[GGA-PBEsol] RuNiGa2 (P4/mmm), [100], [001] shear strain component = +1.5% (remark: doubtful: it includes the strain energy of another functional's geometry): energy difference ΔE with respect to the unstrained lattice = 0.924 meV/atom
[GGA-PBE] FePd3 (Pm-3m), on the lattice of FeCo3: elastic stiffness coefficient c12 = 524.7 GPa, elastic stiffness coefficient c44 = 260.2 GPa, maximum local spin moment = 2.876 μ_B, Poisson's ratio (Voigt–Reuss–Hill average) = 0.368, speed of sound (longitudinal, polycrystalline) = 7.603 km s⁻¹, shear sound speed (polycrystalline) = 3.476 km s⁻¹ [expt.: unstrained FePd3 (Cu3Au type, Pm-3m): ordered moment = 2.86 μB (for Fe)]
[GGA-PBE] BaAl2Si2 (Pnma): cell volume per atom = 23.5 A^3/atom [expt.: volume = 23.17 Å³/atom (90 K, diffraction)]
[r²SCAN] NaHSeO4 (P2_1/c): conduction-band effective mass = 0.63 m0
[MACE-MPA-0 (machine-learned potential)] SnS2 (I-42d): cell volume per atom = 29.7 A^3/atom
[GGA-PBE] LiAgCl2 (R-3m): calculated minimum direct energy gap = 3.266 eV
[MACE-MPA-0 (machine-learned potential)] CoNiCuGa (F-43m) (remark: without LO-TO splitting): highest-frequency Γ mode without LO–TO splitting = 215 cm-1
[GGA-PBEsol] ScNbB4 (P6/mmm): elastic stiffness coefficient c33 = 435.8 GPa, elastic stiffness coefficient c44 = 254.9 GPa, Poisson's ratio (Voigt–Reuss–Hill average) = 0.127, speed of sound (longitudinal, polycrystalline) = 10.38 km s⁻¹, shear sound speed (polycrystalline) = 6.783 km s⁻¹, θD from the mean sound velocity = 1051 K
[r²SCAN] Sr5Cr5O14 (P-3m1): net magnetic moment μ = 0.00 μB per atom
[GGA-PBEsol] GaAlN2 (P3m1): conduction-band effective mass = 0.27 m0
[PBE+U] MnCo3O6 (Cmmm): ΔEf = -1.40 eV/atom
[LAK] Li2BiNbO6 (Amm2), under uniaxial strain of +3% in the [010] direction, other dimensions fixed (remark: doubtful): conduction-band effective mass = 0.67 m0
[GGA-PBE] Pb2SeTe (R-3m): crystallographic density Dx = 7.905 g/cm³, mean nearest-neighbour distance = 3.162 angstrom, a-axis lattice constant = 4.517 angstrom, lattice parameter c = 22.15 angstrom, mean bond length between the Pb site and its 6 nearest neighbours = 3.196 angstrom
[GGA-PBEsol] CuZr2 (I4/mmm): cell volume per atom = 18.7 A^3/atom [expt.: volume = 19.33 Å³/atom (diffraction)]
[GGA-PBEsol] HfTa2Ge6 (C222): cell volume per atom = 16.2 A^3/atom
[rev-vdW-DF2] PbZrO3 (P4mm): cell volume per atom = 14.7 A^3/atom [expt.: PbZrO3 (Pbam): volume = 14.27 Å³/atom (100 K, diffraction)]
[PBE+D3(BJ)] Sb2Te3 (R-3m), +1.5% uniaxial strain along [11-20], other dimensions held: energy difference ΔE with respect to the unstrained lattice = 1.697 meV/atom, uniaxial stress (tension positive) = 1.165 GPa
[PET-OMat-S (machine-learned potential)] Fe2TeSe (R-3m): cell volume per atom = 16.5 A^3/atom
[HSE06@PBE] YInN2 (Cm): calculated band-gap energy = 2.20 eV
[GGA-PBEsol] Ge3SiO8 (R-3), [1-100] axis strained uniaxially by +0.8%: conduction-band effective mass = 0.20 m0
[GGA-PBEsol] CoAgSi2 (Pmc2_1), biaxially strained by -2% in the (100) plane: cell volume per atom = 13.6 A^3/atom
[GGA-PBEsol] Nb (Im-3m), at 12 gigapascals: a-axis lattice constant = 3.208 angstrom, crystallographic density Dx = 9.348 g/cm³, mean nearest-neighbour distance = 2.778 angstrom, shortest Nb nearest-neighbour distance = 2.778 angstrom, longest Nb–neighbour distance in the first coordination sphere = 2.778 angstrom, volume change = -5.651 % [expt.: Nb (bc cubic, Im-3m) at ambient pressure: density = 8.57 g/cm³ (293 K); Nb (bcc, Im-3m) at ambient pressure: a = 3.294 Å (293 K, X-ray diffraction)]
[GGA-PBE] AlSb (F-43m): cell volume per atom = 30.3 A^3/atom [expt.: volume = 28.86 Å³/atom (diffraction)]
[PET-OMat-S (machine-learned potential)] Zr3GeO8 (I-42m), +0.8% biaxial strain in the (001) plane: energy difference ΔE with respect to the unstrained lattice = 1.996 meV/atom, mean biaxial stress (tension positive) = 3.544 GPa
[r²SCAN] Mn7Fe4CuO16 (C222): net magnetic moment μ = 0.71 μB per atom
[LDA] B2 RuSi: bulk modulus = 287 GPa
[SevenNet-l3i5 (machine-learned potential)] NbWO5 (I4mm): cell volume per atom = 19.3 A^3/atom
[PBE+D4] zinc-blende BP (F-43m): conduction-band effective mass = 0.31 m0 [expt.: electron mass = 0.67 m_e (zincblende, 300 K)]
[PET-OMAD-S (machine-learned potential)] InGaNSb (P3m1): bulk modulus = 68 GPa
[PET-OMAD-S (machine-learned potential)] Si3Ge7C2 (Cm): shear modulus (VRH average) = 51.80 GPa, Hill-averaged Young's modulus = 130.8 GPa, Poisson's ratio (Voigt–Reuss–Hill average) = 0.263, Vickers hardness predicted by an empirical model = 7.823 GPa, speed of sound (longitudinal, polycrystalline) = 5.816 km s⁻¹, shear sound speed (polycrystalline) = 3.299 km s⁻¹
[AM05] Ga5AlP6 (P3m1), biaxially strained by -1% in the (0001) plane: calculated minimum direct energy gap = 1.443 eV
[LDA] L12 YAl3 (Pm-3m): ΔEf = -0.47 eV/atom [expt.: YAl3 (P63/mmc): formation enthalpy = -185.6 kJ/mol, or -0.4809 eV/atom (Calvet calorimetry)]